Benchmark for Rb2PuCl6 (P63mc)

Volume. Experiment gives 31.11 Å³/atom (diffraction). Calculations give 29.65 Å³/atom with r²SCAN+rVV10.